DFT results

Sc2AgGa (space group P4/mmm) | HSE12s | N(E) within ~0.4 eV of E_F 0.498 states/eV per atom
ZrRh (space group Cmcm) | PET-OMAD-S (machine-learned potential) | cell volume per atom 17.6 Å³/atom; vs expt.: ZrRh (Pm-3m): volume 17.89 Å³/atom (diffraction)
In5Al2N3As4 (space group R3m) | PET-OMat-S (machine-learned potential) | C44 27.49 GPa | VRH Poisson's ratio 0.307 | Vickers hardness H_V from an empirical formula 4.748 GPa
InTe (space group R-3m), free-standing 2D crystal, 3 monolayers | r²SCAN+D4+SOC (remark: doubtful) | m_e* 0.31 mₑ
RbKSrCr2O8 (space group R3m) | revTPSS (remark: doubtful: it includes the strain energy of another functional's geometry) | excess enthalpy over a mechanical mixture of R-3m K2SrCr2O8 and R-3m Rb2SrCr2O8 2.227 meV atom⁻¹
ordered Zr1.75Ti0.25Si (space group Amm2) | r²SCAN | formation energy from the elements -0.80 eV atom⁻¹
Zr4Ru7Ge6 (space group Im-3m), Si on the Ge site (Si_{Ge}), 1 out of 12 | r²SCAN | lattice parameter a 8.130 Å | mean distance between the dopant and its 5 nearest neighbours 2.476 Å | per-atom volume change ΔV/V_0 -0.274 %
AuAg12Sn3 (space group Amm2), neutral Ag vacancy (V_{Ag}) (site 2 of 7), 32-atom supercell, elemental reference states | r²SCAN | formation energy 0.39 eV
TiIn (space group Pmma), (001) surface, 10.2 Å film | mTASK | work function 4.44 eV
Ti4Ru5Sn (space group P4/mmm) | GGA-PBEsol | N(E) within ~0.2 eV of E_F 0.212 states/eV per atom | G_VRH 113.5 GPa | Young's modulus (Voigt–Reuss–Hill average) 292.4 GPa | C11 421.4 GPa | C12 129.3 GPa | C13 135.2 GPa
Cd3HgS3Se (space group Cm), (010) surface, 4.2 Å film | GGA-PBEsol | calculated band gap E_g 2.05 eV
MoNiB2 (space group Pnma), (001)-oriented surface, film 4.5 angstroms in thickness | GGA-PBEsol | work function 4.66 eV
Ba4Mg2AsO5 (space group P1), mid pair | HSE | calculated widest band gap in the vicinity of the Fermi level 1.971 eV | calculated energy gap between occupied and unoccupied states 1.971 eV
A15 Fe, (001)-oriented surface, film 9.4 angstroms in thickness | r²SCAN | surface energy σ 2.41 J/m^2; vs expt.: Fe (phase not stated): mean surface energy 2.1 J/m² (generally measured just below melting point)
Sn3Ge3Si (space group Cm) | optB88-vdW | N(E) within ~0.4 eV of E_F 0.088 states/eV per atom
In2S (space group P31m), (10-10)-oriented surface, film 17.1 angstroms in thickness | HSE | electron affinity (EA) 3.90 eV
RuZnO4 (space group P2/c), (001)-oriented surface, film 10.0 angstroms in thickness | DFT-LDA | work function 6.41 eV
SrMgAuAg (space group R3m), Hf substituting for Sr, 1 in 13 | HSE | substitution energy 2.01 eV
VAlO3 (space group P21/m), (110)-oriented surface, film 10.4 angstroms in thickness | HSE (remark: not the ground state) | surface energy σ 1.09 J/m^2
IrCu (space group C2/m), (100) surface, 17.1 Å film | r²SCAN+SOC | work function 5.19 eV
Zr3ZnN (space group Cmcm), (110) surface, 6.4 Å film | r²SCAN | work function 3.25 eV
Ba2LuWO6 (space group Fm-3m), (110) surface, 11.7 Å film | HISS | work function 3.38 eV
RaAg2SnSe4 (space group I222), neutral Se on the Ag site (Se_{Ag}), 32-atom supercell, elemental reference states | GGA-PBEsol | formation energy 0.61 eV
U2Ir2Tl (space group P4/mbm) | PET-OMat-S (machine-learned potential) | C44 46.12 GPa | highest zone-center phonon frequency of the computed cell 144.5 cm^-1 | VRH Poisson's ratio 0.364 | polycrystalline P-wave velocity 3.381 km/s | polycrystalline shear wave velocity 1.561 km/s | Debye temperature from elastic constants 189.4 K
Ba3MnSn2O9 (space group P-3m1), neutral Sn vacancy (V_{Sn}), 30-atom supercell, elemental reference states | GGA-PBEsol | formation energy 7.66 eV
CeLuGa2O6 (space group R32) | r²SCAN | net magnetic moment μ 0.10 μB per atom
ScRh6Ga5 (space group C2/m), neutral Rh vacancy (V_{Rh}) (next to 7 Ga, 6 Rh and 1 Sc), 36-atom supercell, elemental reference states | GGA-PBEsol | formation energy 1.51 eV
TiW2NbO8 (space group Cmm2), (010)-oriented surface, film 10.3 angstroms in thickness | HSE | work function 3.96 eV
Zr2RuZn (space group P4/mmm), (110)-oriented surface, film 6.9 angstroms in thickness | PET-MAD-S 1.6 (machine-learned potential) | surface energy σ 1.73 J/m^2
Ca2BiPO6 (space group Cmc21) | MACE-MPA-0+D3(BJ) (machine-learned potential) | formation energy from the elements -2.76 eV atom⁻¹
orthorhombic PbZrO3, Ge on the Pb site (Ge_{Pb}) (8-fold site), 1 out of 8 | GGA-PBEsol | calculated widest band gap in the vicinity of the Fermi level 2.513 eV | calculated energy gap between occupied and unoccupied states 2.513 eV
Ti8C3N2 (space group C2/m), (110)-oriented surface, film 10.2 angstroms in thickness | r²SCAN | surface energy σ 2.54 J/m^2